Calculated properties

SrCaAg2 (space group Fm-3m, No. 225) | HSE06 (remark: without LO-TO splitting) | top zone-centre optical mode 156 cm^-1
MgZn7O8 (space group P3m1), +1.5% biaxial strain in the (0001) plane | PBEsol (remark: without LO-TO splitting) | top zone-centre optical mode 529 cm^-1
RuIr2Si2 (space group P-3m1, No. 164) | PET-MAD-S 1.6 (machine-learned potential) (remark: without LO-TO splitting) | top zone-centre optical mode 375 cm^-1
NaBiHf2O6 (space group Imm2, No. 44), +2% strain applied along the [001] axis | HISS+SOC (remark: without LO-TO splitting) | top zone-centre optical mode 828 cm^-1
LiZnNO4 (space group I-4) | AM05 (remark: without LO-TO splitting) | top zone-centre optical mode 921 cm^-1
Cs2SrCaI6 (space group Fm-3m, No. 225) | PBEsol (remark: without LO-TO splitting) | top zone-centre optical mode 186 cm^-1
CaZnAl (space group P4/nmm, No. 129) | PBEsol (remark: without LO-TO splitting) | top zone-centre optical mode 268 cm^-1
Ba2V3O9 (space group P21, No. 4), +0.75% strain applied along the [001] axis | PET-OMat-S (machine-learned potential) (remark: without LO-TO splitting) | top zone-centre optical mode 887 cm^-1
zincblende cobalt mononitride | LDA (remark: without LO-TO splitting) | top zone-centre optical mode 669 cm^-1
ZnTe (space group P6422), -1.2% biaxial strain in the (11-20) plane | bond-order (force field) (remark: doubtful: it relaxed to a cell whose proportions differ from the given one's by over 8%; without LO-TO splitting) | top zone-centre optical mode 256 cm^-1; vs expt.: unstrained ZnTe (zinc blende, F-43m): highest zone-centre phonon 177 cm⁻¹ (single crystal, 300 K, off-resonance Raman)
Ti2PtN (space group R-3m, No. 166), keeping the Ti2RhN lattice | PET-OMat-S (machine-learned potential) (remark: without LO-TO splitting) | top zone-centre optical mode 637 cm^-1
V2Ru (space group P-3m1) | r2SCAN (remark: without LO-TO splitting) | top zone-centre optical mode 291 cm^-1
Mg4CdSSe4 (space group Imm2, No. 44) | r2SCAN (remark: without LO-TO splitting) | top zone-centre optical mode 354 cm^-1
W3Mo3Rh2 (space group P-4m2, No. 115) | PBEsol (remark: without LO-TO splitting) | top zone-centre optical mode 246 cm^-1
TaWRu3Co3 (space group P4mm, No. 99) | SevenNet-0 (machine-learned potential) (remark: without LO-TO splitting) | top zone-centre optical mode 234 cm^-1
Ag2CdSnSTe3 (space group Cm, No. 8) | vdW-DF2 (remark: without LO-TO splitting) | top zone-centre optical mode 242 cm^-1
VMoGe4 (space group C2/m, No. 12) | HSE06 (remark: without LO-TO splitting) | top zone-centre optical mode 293 cm^-1
Al3GaSb2Bi2 (space group Fmm2, No. 42), -2% strain applied along the [010] axis | PBEsol (remark: without LO-TO splitting) | top zone-centre optical mode 318 cm^-1
Ca4Mg2SbAsBi2 (space group Cm, No. 8) | PET-MAD-S 1.6 (machine-learned potential) (remark: without LO-TO splitting) | top zone-centre optical mode 267 cm^-1
Ga6PAs4Sb (space group Pmm2, No. 25) | PBEsol (remark: without LO-TO splitting) | top zone-centre optical mode 341 cm^-1
SrCa2NAs (space group P4/mmm, No. 123), keeping the SrCa2NSb lattice | HSE06 (remark: without LO-TO splitting) | top zone-centre optical mode 327 cm^-1
MgCd3O4 (space group P-43m, No. 215), +0.75% strain applied along the [110] axis | HSE06 (remark: without LO-TO splitting) | top zone-centre optical mode 505 cm^-1
CdZn3Se2Te2 (space group R3m), +2.25% uniaxial strain along [11-20], other dimensions held | HSE06 (remark: without LO-TO splitting) | top zone-centre optical mode 218 cm^-1
Nb5MoSn2 (space group P-4m2, No. 115) | PET-OMAD-S (machine-learned potential) (remark: without LO-TO splitting) | top zone-centre optical mode 221 cm^-1